O1-CoO2: calculated and measured properties

Lattice constant c. Calculations give 4.276 Å with r2SCAN+D3(BJ), 4.34 Å with PBE+D3(BJ) and 4.183 Å with rev-vdW-DF2. Experiment gives 4.238 Å (X-ray powder diffraction) and 4.29 Å (powder, in situ X-ray diffraction).

Lattice constant a. Calculations give 2.782 Å with r2SCAN+D3(BJ), 2.815 Å with PBE+D3(BJ) and 2.806 Å with rev-vdW-DF2. Experiment gives 2.82 Å (X-ray powder diffraction) and 2.822 Å (powder, in situ X-ray diffraction).